Simulation summary

When HgInPS in R3m is calculated with DFT-PBEsol, the volume is 25.4 Å³ per atom.

We ran DFT (LDA) on tetragonal Nb2GeAs3 in P-4m2 and found that its volume is 16.7 Å³ per atom.

We ran PET-OMat-S (machine-learned potential) on tetragonal MnCo7 in I4/mmm and found that its volume is 11.2 Å³ per atom.

We ran PET-MAD-S 1.6+D3(BJ) (machine-learned potential) on monoclinic C6H18SSi2 in C2/c (under 2 GPa) and found that its volume is 8.4 Å³ per atom. In experiments on C6H18SSi2 (C2/c) at ambient pressure, the volume is 10.43 Å³/atom (100 K, diffraction).

When trigonal CaAt2 in P-3m1 (biaxial ε∥ = +3%, (0001) plane) is calculated with r²SCAN+D3(BJ), the volume is 45.2 Å³ per atom.

We ran r²SCAN+rVV10 on monoclinic Zr2SnS4Te2 in Cm and found that its volume is 27.3 Å³ per atom.

We ran HSE06+D3 on C10H6O2 in P-1 (at 0.5 GPa) and found that its volume is 9.7 Å³ per atom.

We ran HSE06+D3 on triclinic Pb4H6Cl10Si4 in P-1 (under 4.5 GPa) and found that its volume is 20.0 Å³ per atom.

When monoclinic La2YIn3S6 in C2/m is calculated with DFT-PBEsol, the volume is 26.6 Å³ per atom.

When rhombohedral LaB2C in R-3m is calculated with DFT-PBEsol, the volume is 12.6 Å³ per atom.

We ran optB88-vdW on AgPd2Zn in Fm-3m (started as I4/mmm) and found that its volume is 15.7 Å³ per atom.

We ran DFT-HSE06 on tetragonal Ag7Cu in I4/mmm and found that its volume is 17.1 Å³ per atom.